Q: What does HSE06 give for Ba4Al6O12(O2) [Cmc21]?
A: The calculated VBM–CBM gap is 3.19 eV.

When NbN (hexagonal epsilon, P63/mmc) is measured, the Young's modulus is 510 GPa (ceramic, 300 K, ultrasonic measurements). When NbN (phase not stated) is measured, the shear modulus is 156 GPa (isotropic average).
Q: What does r²SCAN give for NbN [Pm3̄m, no. 221]?
A: The modulus of rigidity (G) is 52 GPa and the E is 147 GPa.

Q: What does r2SCAN+rVV10 give for RbNaIn2Te4 [P4/mcc]?
A: The weighted surface energy of the Wulff shape is 0.33 J/m², the fraction of the Wulff shape covered by the predominant {hkl} family is 37 %, the flatness of the Wulff construction is 1, the Wulff shape elongation is 1.95, the Wulff crystal sphericity is 0.90 and the energy of formation of a 5 nm nanocrystal is -0.717 eV/atom.

Task: estimate the r2SCAN+U result for KAgMo₃O₁₀ [Pnma, no. 62].
Answer: calculated VBM–CBM gap 2.53 eV